First-principles data

At the DFT-PBEsol level, orthorhombic Mg2CdZn2Te5 in Imm2, #44 (+1.5% biaxial strain in the (010) plane) shows an average volume per atom of 31.8 Å³ per atom. At the DFT (LDA) level, tetragonal Pb2InPO6 in P4/mmm, #123 shows an average volume per atom of 12.1 Å³ per atom. According to DFT-PBE, Ag2InGaS4 in I-4 has an average volume per atom of 23.7 Å³ per atom. At the DFT-PBE level, orthorhombic HfTiV2O8 in Imm2, #44 (+1.6% biaxial strain in the (001) plane, other dimensions held) shows a total magnetic moment per atom of 0.17 μ_B/atom. According to r²SCAN+D3(BJ), SbI3 in P63 has a directional harmonic mean hole mass ⟨1/m_h*⟩⁻¹ of 4.309 mₑ. According to DFT-PBE, cubic CsKNiF6 in F-43m, #216 has an electron band mass of 4.26 mₑ. At the DFT-PBEsol level, tetragonal CdZnS2 in P-4m2, #115 shows a lowest q = 0 optical phonon frequency ν_opt (minus sign if imaginary) of 68.20 cm-1. At the MS2 level, Nb7Co6 in R-3m (+1% uniaxial strain along [0001]) shows a density of electronic states g(E) within roughly 0.4 eV on either side of the Fermi level of 0.970 states/eV per atom. At the DFT (LDA) level, tetragonal BaPd2PAs in P4/mmm, #123 (+3% biaxial strain in the (001) plane) shows a density of electronic states g(E) within roughly 0.2 eV on either side of the Fermi level of 0.338 states/eV per atom. At the DFT-PBE level, monoclinic BaPSe3 in P21/c, #14 (+0.8% uniaxial strain along [001]) shows a calculated bandgap energy of 2.12 eV. According to DFT (LDA), cubic TlO4Cl in F-43m, #216 (+0.75% biaxial strain in the (110) plane) has an average volume per atom of 16.7 Å³ per atom. When unstrained TlO4Cl (F-43m) is measured, the volume is 18.36 Å³/atom (diffraction). According to DFT-HSE06, trigonal TiSnS2Se2 in P3m1, #156 (remark: doubtful: the step to a band edge, which was taken from another method's bands, may not hold here) has a calculated bandgap energy of 0.66 eV. At the DFT-PBEsol level, monoclinic NaFeO2 (sodium ferrite) in C2/m, #12 (+2% uniaxial strain along [001]) shows a maximum atom-resolved spin moment of 3.649 Bohr magnetons, an E(ε) − E(0) of 1.818 meV atom⁻¹ and a stress along the uniaxial loading direction (positive for tension) of 3.010 GPa. In the lab, unstrained NaFeO2 (β, Pna21) shows an ordered moment of 4.2 μB (for Fe, 290 K). At the HSE06@PBE level, orthorhombic MgCd2PbO4 in Amm2, #38 shows a calculated direct gap E_g,dir of 2.527 eV. At the TPSS level, tetragonal Cd3SnTe4 in P4/mmm, #123 (remark: doubtful) shows a density of electronic states g(E) within roughly 0.4 eV on either side of the Fermi level of 0.239 states/eV per atom. According to DFT-r2SCAN, monoclinic Ca4CSeI2 in C2/m, #12 (remark: doubtful: it includes the strain energy of another functional's geometry) has an E_f of -1.37 eV per atom. According to SevenNet-0 (machine-learned potential), orthorhombic La2WO6 in P212121, #19 (-1% uniaxial strain along [010]) has an E(ε) − E(0) of 0.501 meV atom⁻¹ and a stress along the uniaxial loading direction (positive for tension) of -1.044 GPa. According to PET-OMat-S (machine-learned potential), BaMn2SnO6 in P4/mmm has an elastic constant C44 of 72.74 GPa, a Poisson's ratio (Hill) of 0.290, a longitudinal wave velocity of the polycrystalline aggregate of 6.064 km/s, a polycrystalline transverse sound velocity of 3.295 km/s and a Debye temperature derived from elastic moduli of 476.6 K. According to PET-MAD-S 1.6+D3(BJ) (machine-learned potential), CdI2-type hafnium diselenide (+1.5% shear strain between [11-20] and [0001]) (remark: without LO-TO splitting) has a highest phonon wavenumber at q = 0 (without LO–TO splitting) of 226 cm-1. At the DFT-r2SCAN level, cubic Ag4NiF7 in F-43m, #216 shows a total magnetic moment per atom of 0.24 μ_B/atom. According to DFT-PBEsol, hexagonal TiSe (titanium monoselenide) in P63/mmc, #194 has a density of electronic states g(E) within roughly 0.4 eV on either side of the Fermi level of 0.613 states/eV per atom. At the DFT-PBE level, trigonal Ag2Cu7Sn2In in P3m1, #156 shows a density of electronic states g(E) within roughly 0.4 eV on either side of the Fermi level of 0.248 states/eV per atom. At the DFT-r2SCAN level, BaSrHfSnO6 in Pmmm (+1.6% uniaxial strain along [010], other dimensions held) shows an E(ε) − E(0) of 3.343 meV atom⁻¹ and a stress along the uniaxial loading direction (positive for tension) of 4.696 GPa. At the DFT-PBE level, alpha-quartz-type carbon dioxide shows a calculated direct gap E_g,dir of 6.276 eV. According to WC, a two-dimensional crystal of GeSSe (remark: doubtful: the gap is so narrow that the bands may be crossed or inverted) has a calculated direct gap E_g,dir of 0.697 eV. At the DFT-PBEsol level, rhombohedral NiO (nickel oxide) in R-3m, #166 (-2.4% uniaxial strain along [0001]) shows a mean transverse strain ε_trans of 0.908 %. At the PBE+D3(BJ) level, trigonal NbWS3Se in P3m1, #156 (+2% biaxial strain in the (0001) plane) shows a density of electronic states g(E) within roughly 0.2 eV on either side of the Fermi level of 0.464 states/eV per atom, an E(ε) − E(0) of 10.71 meV atom⁻¹ and an avg. in-plane stress (+ = tension) of 4.749 GPa. At the PET-OMat-S+D3(BJ) (machine-learned potential) level, tetragonal In2Te5 (diindium pentatelluride) in I4/m, #87 shows an average volume per atom of 33.5 Å³ per atom. In the lab, In2Te5 (C2/c) shows a volume of 35.19 Å³/atom (diffraction). At the DFT-PBE level, trigonal Ta4WZrC6 in P3m1, #156 shows a density of electronic states g(E) within roughly 0.4 eV on either side of the Fermi level of 0.320 states/eV per atom. According to PBE+D3, Ca3Ga2O5Cl2 in I4/mmm (+1% uniaxial strain along [110]) has a calculated bandgap energy of 2.49 eV. At the DFT-PBEsol level, monoclinic SrHfTa2O8 in Cm, #8 (-0.75% biaxial strain in the (001) plane) shows a directional harmonic mean hole mass ⟨1/m_h*⟩⁻¹ of 2.198 mₑ, an E(ε) − E(0) of 1.258 meV atom⁻¹ and an avg. in-plane stress (+ = tension) of -1.624 GPa. At the rev-vdW-DF2 level, hexagonal WTaTe4 in P-6m2, #187 (+1.5% biaxial strain in the (0001) plane) shows an out-of-plane strain ε_⊥ for the (0001) orientation of -0.931 %.